Simulation summary

crystal & space group & system & method & remark & result & lab value \\
\hline
HfZrN2 & Fdd2, no. 43 & - & PBE+rVV10L & - & N(E) within ~0.4 eV of EF 0.253 states/eV per atom & - \\
SnGeS4 & P2/m & +2.25% shear strain between [010] and [001] & PET-OMat-S+D3(BJ) (machine-learned potential) & - & E_strained − E_unstrained 1.581 meV per atom; shear stress 1.040 GPa & - \\
Tl6Sb5Bi & P-4m2, no. 115 & - & PET-OMAD-S (machine-learned potential) & without LO-TO splitting & highest-frequency Γ mode without LO–TO splitting 141 cm-1 & - \\
LiGe2N3 & Cmc2_1, no. 36 & - & SCAN & - & calculated band gap 3.40 eV & band gap 4.16 eV \\
W2MoS3Se3 & - & freestanding sheet, +2.4% in-plane uniaxial strain perpendicular to the shortest lattice vector, other dimensions fixed & GFN1-xTB (tight binding) & - & calculated min. direct gap 1.695 eV & - \\
LuNi2Ga2C & I4/mmm, no. 139 & - & SevenNet-0 (machine-learned potential) & without LO-TO splitting & highest-frequency Γ mode without LO–TO splitting 605 cm-1 & - \\
AuSn2Sb2 & Aea2, no. 41 & (001) plane strained biaxially by +2% & PBE & doubtful & N(E) within ~0.2 eV of EF 0.464 states/eV per atom & - \\
Ge5S3Te2 & I4/mmm & - & LDA & - & E_form -0.17 eV/atom & - \\
SnSSe & - & freestanding sheet & PBE & - & calculated min. direct gap 1.093 eV & - \\
Al3Cu5 & P2/m, no. 10 & fixed Ni3Cu5 cell & PBE & - & calculated band gap 0.00 eV & - \\
PbCaZr2O6 & Cmmm, no. 65 & - & PBE & without LO-TO splitting & highest-frequency Γ mode without LO–TO splitting 727 cm-1 & - \\
TbMnHg3 & Pm-3m & - & PBE & - & atomic volume 22.7 A^3/atom & - \\